Calculated properties

GGA-PBE gives TaNbN2 in P-6 (+3% uniaxial strain along [0001], other dimensions held) a density of electronic states g(E) within roughly 0.4 eV on either side of the Fermi level of 0.151 states/eV per atom, a total energy per atom referenced to zero strain of 18.82 meV atom⁻¹ and a uniaxial tensile stress (negative in compression) of 16.32 GPa.
TPSS gives Ni in Fm-3m (spins ferromagnetic) a density of electronic states g(E) within roughly 0.4 eV on either side of the Fermi level of 1.478 states/eV per atom, a spin polarisation of the electronic states near the Fermi level of -70.94 % and a max. atomic spin moment m$_{s}$ of 0.674 μB. When Ni (Fm-3m) is measured, the ordered moment is 0.6 μB (for Ni, reduced to saturation at 0 K).
LDA predicts that WVS3Se in P3m1, trigonal has a density of electronic states g(E) within roughly 0.4 eV on either side of the Fermi level of 0.342 states/eV per atom, a spin polarisation of the electronic states near the Fermi level of -10.40 % and a max. atomic spin moment m$_{s}$ of 0.592 μB.
LDA predicts that pyrite CoS$_{2}$ (NSP calculation) has a density of electronic states g(E) within roughly 0.4 eV on either side of the Fermi level of 0.761 states/eV per atom.
GGA-PBEsol gives Co$_{3}$S$_{4}$ in Fd$\bar{3}$m a density of electronic states g(E) within roughly 0.4 eV on either side of the Fermi level of 0.672 states/eV per atom.
GGA-PBEsol predicts that W$_{2}$GeSi$_{3}$ in Pm (-1.5% [001] uniaxial strain) has a density of electronic states g(E) within roughly 0.4 eV on either side of the Fermi level of 0.158 states/eV per atom, a total energy per atom referenced to zero strain of 4.591 meV atom⁻¹ and a uniaxial tensile stress (negative in compression) of -7.265 GPa.
GGA-PBEsol predicts that V$_{2}$Se$_{5}$ in Pbam (under an applied pressure of 3 GPa) has a density of electronic states g(E) within roughly 0.4 eV on either side of the Fermi level of 0.734 states/eV per atom, a spin polarisation of the electronic states near the Fermi level of 8.20 %, a max. atomic spin moment m$_{s}$ of 0.719 μB and an enthalpy with the I4/mmm phase taken as zero of -289.9 meV atom⁻¹.
GGA-PBEsol gives Hf2GeSiTe8 in Pmmm a density of electronic states g(E) within roughly 0.4 eV on either side of the Fermi level of 0.598 states/eV per atom.
GGA-PBE predicts that Hf$_{2}$Nb$_{5}$N$_{7}$ in C2/m has a density of electronic states g(E) within roughly 0.4 eV on either side of the Fermi level of 0.396 states/eV per atom.
LAK predicts that MnFePtPd$_{9}$ in P3m1 has a density of electronic states g(E) within roughly 0.4 eV on either side of the Fermi level of 0.760 states/eV per atom, a spin polarisation of the electronic states near the Fermi level of -49.02 % and a max. atomic spin moment m$_{s}$ of 4.196 μB.
GGA-PBEsol predicts that FePtB in Cm has a density of electronic states g(E) within roughly 0.4 eV on either side of the Fermi level of 0.693 states/eV per atom, a spin polarisation of the electronic states near the Fermi level of -38.55 % and a max. atomic spin moment m$_{s}$ of 2.374 μB.
GGA-PBEsol predicts that V$_{2}$CN in P$\bar{3}$m1 (ferromagnetic) has a density of electronic states g(E) within roughly 0.4 eV on either side of the Fermi level of 0.703 states/eV per atom, a spin polarisation of the electronic states near the Fermi level of -4.55 % and a max. atomic spin moment m$_{s}$ of 0.308 μB.